compound & space group & case & method & result & expt. \\
\hline
SmNbO4 & C2/c & - & r2SCAN meta-GGA & optical permittivity ε_opt 4.45; lowest optic-mode frequency ω_opt,min 117 1/cm; frequency of the highest optical mode at the Γ point (LO–TO splitting included) 840 1/cm; refractive index for light polarised along the slowest principal axis 2.17; largest principal value of Z*(Nb) 6.27 e & - \\
LiTaOF4 & C2, #5 & - & r2SCAN meta-GGA & average volume per atom 13.3 A^3/atom & - \\
pyrite-type OsS2 & Pa-3 & - & r2SCAN meta-GGA & net spin moment 0.00 Bohr magnetons per atom & - \\
Pb3Po2Se & P-3m1, #164 & start: r²SCAN & G0W0@r2SCAN & minimum direct band gap E_g (G0W0 on r2SCAN) 0.77 eV; ΔE_g (direct minus fundamental, G0W0 from r²SCAN) 0.02 eV & - \\
V3Ga2Al7 & I4/mmm, #139 & - & r2SCAN meta-GGA & root mean square Fermi velocity 1.76 10⁵ m/s & - \\
ordered In0.5Ga0.5Cl2 & Pnna, #52 & - & r2SCAN+rVV10 & net spin moment 0.00 Bohr magnetons per atom & - \\
AgAu5 & P4/mmm, #123 & - & anisotropic Eliashberg theory in PBEsol & T_c obtained by solving the anisotropic Eliashberg equations 0.0 K & - \\
Pd2AgH2 & I4/mmm, #139 & temperature: 300 & self-consistent phonons (a learned potential corrected by PBEsol, on DFT's structure as the potential relaxed it when warm) & lowest static phonon frequency in the superlattice at 300 K (SCPH, PBEsol-corrected potential) 24 1/cm; static-limit frequency of the softest cell-doubling zone-boundary mode at 300 K from SCPH with a PBEsol-corrected interatomic potential 47 1/cm; static frequency of the lowest zone-center optical phonon at 300 K (SCPH, PBEsol-corrected potential) 87 1/cm; 300 K anharmonicity metric σ including thermal and zero-point fluctuations (SCPH, machine-learned force field corrected to PBEsol) 0.59; atomic volume at 300 K from SCPH with a PBEsol-corrected machine-learning potential 10.33 A^3/atom; vibrational Helmholtz free energy F_vib at T = 300 K from SCPH calculations with a PBEsol-corrected interatomic potential 15.0 meV/atom & - \\
Li2SnSe3 & Cc, #9 & - & r2SCAN meta-GGA & net spin moment 0.00 Bohr magnetons per atom & - \\
Ni3ZnGaSi & P-6m2, #187 & - & r2SCAN meta-GGA & net spin moment 0.00 Bohr magnetons per atom & - \\
Mg4ZnO5 & I4/mmm & - & r2SCAN, averaged at 300 K & mean hole effective mass m_h* 0.87 m0 & - \\
cubic Na3SbSe4 & I-43m, #217 & - & r2SCAN+rVV10 & average volume per atom 25.6 A^3/atom & volume = 26.38 Å³/atom (diffraction) \\
BaSrTi2O6 & P63/mmc & - & r2SCAN meta-GGA & E_coh per atom 6.39 eV per atom & - \\
Na2PtF6 & P321, #150 & - & r2SCAN, for one domain at 0 K & magnitude of the longitudinal piezoelectric coefficient d_33 along c 0.0 pC/N & - \\
YGeTe4 & P4/nmm, #129 & - & r2SCAN+D4 & −ε_1/ε_2 at 633 nm 0.71; optical reflectivity at a wavelength of 633 nm 63 %; integrated solar absorptance A_sol of an optically flat surface 43 %; light transmittance τ_v for a 10-nm-thick layer 43 % & - \\
ScPtBe & Cmcm, #63 & - & r2SCAN meta-GGA & heat of formation -0.92 eV per atom & - \\